Calculated properties

La2 Ni1 O6 Ti1 (No. 148) by r2SCAN+U (remark: has imaginary modes; without LO-TO splitting) -> highest optical phonon frequency at Γ 729 cm⁻¹
iron cobaltite (Co2FeO4) (No. 74) by r2SCAN+U (remark: without LO-TO splitting) -> highest optical phonon frequency at Γ 682 cm⁻¹
Ag1 Ba4 O12 Sb3 (No. 229) by r²SCAN (remark: without LO-TO splitting) -> highest optical phonon frequency at Γ 737 cm⁻¹
Hg1 Mg1 S2 (No. 8) by r²SCAN (remark: without LO-TO splitting) -> highest optical phonon frequency at Γ 344 cm⁻¹
Cs1 Na1 O3 Ti1 (No. 63) by r²SCAN (remark: without LO-TO splitting) -> highest optical phonon frequency at Γ 807 cm⁻¹
C16H14K2N6O5 (No. 5) by r2SCAN+rVV10 (remark: without LO-TO splitting) -> highest optical phonon frequency at Γ 3444 cm⁻¹
In1 S5 Sc1 Sr2 (No. 36) by r²SCAN (remark: without LO-TO splitting) -> highest optical phonon frequency at Γ 377 cm⁻¹
InB3O6 (C2) by r²SCAN (remark: without LO-TO splitting) -> highest optical phonon frequency at Γ 1527 cm⁻¹
yttrium metaborate (YB3O6) (No. 72) by r²SCAN (remark: without LO-TO splitting) -> highest optical phonon frequency at Γ 1418 cm⁻¹
Cd1 Te2 Zn1 (No. 160) by r2SCAN+rVV10 (remark: without LO-TO splitting) -> highest optical phonon frequency at Γ 176 cm⁻¹
As2 Ca1 Hf1 O8 (No. 119) by r²SCAN (remark: without LO-TO splitting) -> highest optical phonon frequency at Γ 920 cm⁻¹
Y5Ir3 (P4/ncc) by r²SCAN (remark: without LO-TO splitting) -> highest optical phonon frequency at Γ 228 cm⁻¹
Ag5 F12 In2 (No. 12) by r²SCAN (remark: has imaginary modes; without LO-TO splitting) -> highest optical phonon frequency at Γ 494 cm⁻¹
Fe6GeSi (P4/mmm) by r²SCAN (remark: without LO-TO splitting) -> highest optical phonon frequency at Γ 339 cm⁻¹
potassium tetracyanocuprate(I) (K3Cu(CN)4) (No. 161) by r²SCAN (remark: without LO-TO splitting) -> highest optical phonon frequency at Γ 2145 cm⁻¹; vs experiment: highest zone-centre phonon = 2094 cm⁻¹ (polarized infrared spectroscopy)
Cu2 F8 Sn1 (No. 12) by r²SCAN (remark: without LO-TO splitting) -> highest optical phonon frequency at Γ 608 cm⁻¹
As1 Au1 O8 P2 (No. 12) by r²SCAN (remark: has imaginary modes; without LO-TO splitting) -> highest optical phonon frequency at Γ 1301 cm⁻¹
Gd2GeO5 (C2/c) by r²SCAN (remark: without LO-TO splitting) -> highest optical phonon frequency at Γ 809 cm⁻¹
RbVO(PO4) (P212121) by r2SCAN+U (remark: without LO-TO splitting) -> highest optical phonon frequency at Γ 1157 cm⁻¹
zirconium selenite (Zr(SeO3)2) (No. 14) by r²SCAN (remark: without LO-TO splitting) -> highest optical phonon frequency at Γ 929 cm⁻¹
Mn1 Ru1 Se2 (No. 115) by r2SCAN+rVV10 (remark: without LO-TO splitting) -> highest optical phonon frequency at Γ 282 cm⁻¹
InAlP2 (P-4m2) by r²SCAN (remark: without LO-TO splitting) -> highest optical phonon frequency at Γ 413 cm⁻¹
Li1 P1 Se4 Zn1 (No. 82) by r2SCAN+rVV10 (remark: without LO-TO splitting) -> highest optical phonon frequency at Γ 433 cm⁻¹
Co1 N2 O1 Sr3 (No. 123) by r²SCAN (remark: without LO-TO splitting) -> highest optical phonon frequency at Γ 742 cm⁻¹